Simulation summary

Calculations on a freestanding sheet of Cr1 Ge1 Te3 with DFT-PBEsol yield a formation energy from the elements of -0.1 eV atom⁻¹. Calculations on a freestanding sheet of Pt1 Se4 Sn1 [C2/c] (1 layer) with PBE+D3(BJ) yield a formation energy from the elements of -0.3 eV atom⁻¹. With PBEsol+D3(BJ), we obtain for ordered CdSe0.5Te0.5 [Pmn2_1] a computed smallest valence-to-conduction band gap at the same k-point of 0.500 eV. Calculations on a (11-20)-oriented surface of Ca1 F1 I1 [P6_3/mmc] (8.3 Å film) with DFT-PBE yield a conduction band minimum below the vacuum level of 2.2 eV. With PBE+D3(BJ), we obtain for cadmium at the thallium position in a sheet of Ga1 S1 Se1 Tl1 (25% Cd) (remark: doubtful) a work function Φ of 5.5 eV. Calculations on the (11-20) surface of Al2CS [R3m] (6.9 Å film) with DFT-PBEsol yield a γ_surf of 1.3 J/m^2. Calculations on a (001)-oriented surface of FeB-type MnB (4.1 Å film) with DFT-PBE (remark: doubtful) yield a work function Φ of 4.7 eV. With DFT-PBEsol, we obtain for a (0001)-oriented surface of alpha-quartz-type BeF2 (7.0 Å film) a computed Eg of 7.0 eV. With LAK, we obtain for a (11-20)-oriented surface of CuPt-type In0.5Al0.5P (8.0 Å film) a computed smallest valence-to-conduction band gap at the same k-point of 2.263 eV. Experiment gives In0.5Al0.5P (zincblende random alloy, F-43m) a smallest direct gap of 2.6 eV (film, low-temperature optical absorption). Calculations on α-AgF2 [Pbca] with vdW-DF yield a density of electronic states g(E) within roughly 0.4 eV on either side of the Fermi level of 0.633 states/eV per atom. Calculations on a (100)-cut slab of Pa1 Sb2 (about 9 Å thick, with Pb for the outermost Sb) with DFT-r2SCAN yield a density of electronic states g(E) within roughly 0.2 eV on either side of the Fermi level of 1.022 states/eV per atom, a DOS spin polarization near EF of 40.60 % and a maximum atom-resolved spin moment of 1.172 Bohr magnetons. With RPBE, we obtain for the (100) surface of Ge5C [Imm2] (5.7 Å film) a work function Φ of 4.6 eV. With DFT-r2SCAN, we obtain for a (100)-oriented surface of Ca2 N2 Zn1 [I4/mmm] (8.9 Å film) a work function Φ of 3.4 eV. Calculations on a freestanding sheet of I1 Sc1 Te1 with DFT-PBE (remark: doubtful) yield an IP of 5.9 eV. With DFT-PBEsol, we obtain for a neutral Ge vacancy (site 2 of 2) in Ge3N4 [P31c] (28-atom cell) a net spin magnetic moment per cell of 4.001 Bohr magnetons and a maximum atom-resolved spin moment of 0.640 Bohr magnetons. Calculations on antimony at the niobium position in Nb1 S4 W1 [P-6m2] (1 in 4) with rVV10 yield a density of electronic states g(E) within roughly 0.4 eV on either side of the Fermi level of 0.244 states/eV per atom.